In the lab, W0.5Mo0.5SSe (alloy, P63/mmc) shows an optical gap of 1.74 eV (nanostructure, UV-Vis absorbance). When an ultrathin sheet of monoclinic ordered W<sub>0.5</sub>Mo<sub>0.5</sub>SSe in Pm (1 layer) is calculated with HSE06@PBE, the theoretical band gap is 2.1 eV. When tetragonal ordered Sc<sub>0.6</sub>In<sub>0.2</sub>Al<sub>0.2</sub>N in I4mm is calculated with PBEsol, the lowest zone-center optical phonon frequency (negative if imaginary) is -77.44 cm^-1. When trigonal ordered W<sub>0.5</sub>Mo<sub>0.5</sub>SeTe in P3m1 is calculated with rev-vdW-DF2, the unit cell dimension a is 3.418 angstrom and the unit-cell parameter c is 13.53 angstrom. When an ultrathin sheet of 2H-tungsten(IV) sulfide (2 layers) is calculated with r2SCAN+rVV10, the average distance from each atom to its closest neighbor is 2.408 angstrom, the distance between the outermost atomic planes is 9.397 angstrom and the mean interlayer d-spacing is 6.270 angstrom. We ran PBE on the (010) surface of orthorhombic O4 Ti1 W1 in Cmmm (13.7 Å film) and found that its DOS within ~0.2 eV of E<sub>F</sub> is 0.640 states/eV per atom. When the (110) surface of tetragonal ordered Sc<sub>0.6</sub>Ga<sub>0.4</sub>N in I4/mmm (8.8 Å film) is calculated with PBE (remark: doubtful: it includes the strain energy of another functional's geometry), the surface energy γ is 1.0 J m⁻². We ran PBE on the (110) surface of orthorhombic molybdenum tetraboride in Immm (7.6 Å film) and found that its average distance from each atom to its closest neighbor is 1.825 angstrom, its geometric slab thickness excluding atomic radii is 5.660 angstrom and its min. internuclear distance is 1.678 angstrom. We ran PBEsol on cubic Pd1 Ru3 in Pm-3m and found that its mixing energy relative to Pd and Ru in the Fm-3m structure is 154.7 meV atom⁻¹, its Hill-averaged Poisson ratio is 0.256, its longitudinal wave speed c<sub>L</sub> in a polycrystal is 6.627 km/s, its transverse acoustic velocity v<sub>T</sub> in polycrystalline form is 3.793 km/s and its Debye temperature derived from elastic moduli is 525.5 K. When the (001) surface of rock-salt magnesium monoxide (4.3 Å film) is calculated with PBE, the average distance from each atom to its closest neighbor is 2.127 angstrom, the geometric slab thickness excluding atomic radii is 2.187 angstrom and the min. internuclear distance is 2.127 angstrom. When orthorhombic Al1 As1 Ni2 in Pmn2<sub>1</sub> is calculated with LDA, the mean atomic volume is 13 Å³ per atom. We ran PBEsol on the (010) surface of orthorhombic Hf1 O4 W1 in Cmmm (10.4 Å film) and found that its average distance from each atom to its closest neighbor is 1.983 angstrom, its geometric slab thickness excluding atomic radii is 9.479 angstrom and its min. internuclear distance is 1.907 angstrom. When tetragonal ordered Cd<sub>0.5</sub>Zn<sub>0.5</sub>Te in I-42d is calculated with PBEsol, the unit cell dimension a is 6.276 angstrom, the unit-cell parameter c is 12.45 angstrom, the density is 5.866 g/cm^3, the average distance from each atom to its closest neighbor is 2.670 angstrom and the min. internuclear distance is 2.628 angstrom.